the (010) NbRhNi surface (Amm2) (7.2-Å-thick slab) was studied in HSE06 (remark: doubtful: it includes the strain energy of another functional's geometry), where its γ_surf equals 2.65 J/m^2. Within PBEsol, substitutional Ga on the Al site (GaAl) in CuAlSSe (I2_12_12_1) (1 out of 8) is found to have a substitution energy E_sub of 0.74 eV. the (0001) WPt3 surface (P6_3/mmc) (9.2-Å-thick slab) was studied in LDA (remark: doubtful: it includes the strain energy of another functional's geometry), where its γ_surf equals 2.47 J/m^2. Within r2SCAN, substitutional Ni on the Co site (NiCo) in Rh4CoAl5 (P4/mmm) (1 out of 4) is found to have a DOS near E_F (about ±0.4 eV) of 0.263 states/eV per atom, a spin polarisation of the electronic states near the Fermi level of 19.53 % and a maximum local spin moment of 1.034 Bohr magnetons. Within HSE06, the (100) RbKBi2O4 surface (C2) (6.5-Å-thick slab) is found to have a nearest-neighbor distance averaged over all atoms of 2.201 Å, a film thickness t from the outermost nuclear positions of 4.950 Å and a shortest interatomic distance of 2.052 Å. Within rVV10, a freestanding sheet of LuOBr (R-3m) (2-layer) is found to have an electron effective mass m* of 0.94 m₀. Rh3Cu (I4/mmm) was studied in r2SCAN+SOC, where its DOS near E_F (about ±0.4 eV) equals 1.149 states/eV per atom. Within rMS-RPBEl, substitutional Ge on the Ga site (GeGa) (4-fold site) in Ca2AgGa3Al4 (C222) (1 out of 9) is found to have a DOS near E_F (about ±0.4 eV) of 0.266 states/eV per atom. PdPt11Te6 (Cm) (middle dopant–dopant configuration) was studied in HSE06, where its DOS near E_F (about ±0.4 eV) equals 0.374 states/eV per atom. Within LDA, Y4BiTe3 (I4/mmm) is found to have a DOS near E_F (about ±0.2 eV) of 0.517 states/eV per atom. Within r2SCAN+rVV10, neutral antisite Fe on the La sublattice (FeLa) in La2FeSnO6 (R-3) (40-atom host supercell, chemical potentials taken from the elemental phases) (remark: not the ground state; doubtful: the run may have ended in a false, metastable or unconverged electronic or spin state) is found to have a defect formation energy of 6.36 eV. Y8FeGa2 (C2/m) was studied in HSEsol, where its calculated VBM–CBM gap equals 0.00 eV. Pb6Se5Te (P-3m1) was studied in rSCAN, where its calculated VBM–CBM gap equals 0.71 eV. The (100) surface of Cs2AgBiCl6 (I4/m) (3.8 Å film) was studied in r2SCAN, where its VBM depth below vacuum equals 5.34 eV. As measured, Cs2AgBiCl6 (Fm-3m) has an ionisation energy of 6 eV (film, UPS). Within r2SCAN, a neutral missing Ir atom (VIr) in IrPd3Al4 (R3) (32-atom host supercell, chemical potentials taken from the elemental phases) is found to have a defect formation energy of 2.31 eV. Neutral antisite Al on the Sr sublattice (AlSr) in SrAl (Cmcm) (Al-rich case, periodic cell with 32 atoms) was studied in OFR2 (remark: doubtful: it includes the strain energy of another functional's geometry), where its defect formation energy equals -0.23 eV.